First-principles data

The (110) surface of CoCu3 in Pmmm (4.1 Å film) was studied in BLYP, where its E_vac − EF equals 4.56 eV.
Zr2SiGe in Pmn21 was studied in DFT (PBEsol), where its cell length a equals 3.823 Å, its unit-cell edge length b equals 6.995 Å, its c-axis lattice parameter equals 5.323 Å, its volumetric mass density equals 6.606 g/cm³, its mean distance to the closest neighbouring atom equals 2.630 Å and its smallest interatomic separation equals 2.539 Å.
Within DFT-LDA, the (001) surface of Zr3CN2 in Immm (9.9 Å film) is found to have an E_vac − EF of 2.55 eV.
Within DFT (PBEsol), a (10-10) slab of Sc2AlN3 in P-3m1, trigonal (8.0 Å thick film) is found to have an ionisation energy of 3.93 eV.
A two-dimensional crystal of Bi2Sb2SeTe5 in Cm, monoclinic (layer count 2) was studied in PBE+D3, where its calculated Eg equals 0.45 eV.
Within HSE06@PBE, a (001) slab of ordered Zr0.5Hf0.5O2 in P2/c, monoclinic (5.3 Å thick film) is found to have a calculated Eg of 5.53 eV.
Within DFT (PBE), a (010) slab of SnSi3CGe3 in Cm, monoclinic (5.8 Å thick film) is found to have an E_vac − EF of 4.96 eV.
Within r²SCAN+D3(BJ), a P_O center (site 7 of 8) in ordered Sn0.5Si0.5O2 in P21, monoclinic (site fraction 1/16) is found to have a total spin magnetic moment of the cell of 1 Bohr magnetons and a highest spin moment of any atom of 0.325 Bohr magnetons.
A sheet of 10H-PbI2 in P3m1 (2 layers) was studied in PBE+D3, where its EA equals 3.90 eV.
Within DFT (PBE), a (100) slab of ordered W0.5Mo0.5Si2 in C2/m, monoclinic (15.8 Å thick film) is found to have a mean distance to the closest neighbouring atom of 2.577 Å, a distance between the top and bottom atomic planes of the slab of 14.25 Å and a smallest interatomic separation of 2.527 Å.
A (001) slab of Hf2Au in I4/mmm, tetragonal (11.5 Å thick film) was studied in DFT-LDA, where its E_vac − EF equals 4.26 eV.
A two-dimensional crystal of CdI2-type TiTe2 (1-layer slab) was studied in MACE-MPA-0 (machine-learned potential) (remark: doubtful: it includes the strain energy of another functional's geometry), where its ΔEf equals -0.72 eV/atom.
TaW3CN3 in P4mm was studied in DFT (PBE), where its density of states N(E) averaged over approximately EF ± 0.4 eV equals 0.390 states/eV per atom.
Experimentally, Ga2O3 (R-3c) has a band gap of 5.1 eV (α, corundum). Within PBE0@PBE, α-Ga2O3 in R-3c is found to have a calculated max. energy gap near EF of 5.269 eV and a calculated energy gap between occupied and unoccupied states of 5.269 eV.
In the lab, PtAl2 (Fm-3m) shows a formation enthalpy of -252 kJ/mol (quoted from the de Boer and Pretorius compilations). Within DFT (PBEsol), fluorite-type PtAl2 in Fm-3m is found to have a ΔEf of -0.87 eV/atom.
Within SCAN, Zr3CN in R3c, rhombohedral is found to have a density of states N(E) averaged over approximately EF ± 0.4 eV of 0.593 states/eV per atom.
Within DFT (r2SCAN), a neutral N interstitial in Pt in Fm-3m (27-atom cell) is found to have a maximum host-atom displacement Δr_max of 0.184 Å.
A two-dimensional crystal of Zr2VSe6 was studied in DFT (PBE), where its mean distance to the closest neighbouring atom equals 2.610 Å, its height difference Δz between the highest and lowest atoms equals 3.264 Å, its cell length a equals 3.668 Å, its unit-cell edge length b equals 18.99 Å and its average distance between Zr and its 6 nearest neighbours equals 2.685 Å.
A (010) slab of ordered In0.75Ga0.25P in Cm, monoclinic (6.1 Å thick film) was studied in DFT (r2SCAN), where its mean distance to the closest neighbouring atom equals 2.440 Å, its distance between the top and bottom atomic planes of the slab equals 4.639 Å and its smallest interatomic separation equals 2.308 Å.
When bulk SiO2 (amorphous, fused silica) is measured, the band gap is 9.0 eV (298 K). A (110) slab of orthorhombic tridymite (SiO2) in C2221, orthorhombic (4.4 Å thick film) was studied in HSE06@PBE, where its calculated Eg equals 7.28 eV.
Within HSE06@PBE, the (010) surface of Ge2SiN4 in P21/m (7.6 Å film) is found to have an EA of 4.59 eV.
Within DFT (r2SCAN), a Ge_Si center (10-fold site) in Ti3NiSi4 in Pm, monoclinic (doped with 12.5% germanium) is found to have a density of states N(E) averaged over approximately EF ± 0.4 eV of 0.495 states/eV per atom.
Within HSEsol, a two-dimensional crystal of ordered In0.5Ga0.5S in P-3m1, trigonal (layer count 2) is found to have a calculated direct band gap of 2.434 eV.
Within DFT (PBEsol), a two-dimensional crystal of C is found to have a calculated energy gap between occupied and unoccupied states of 0.000 eV.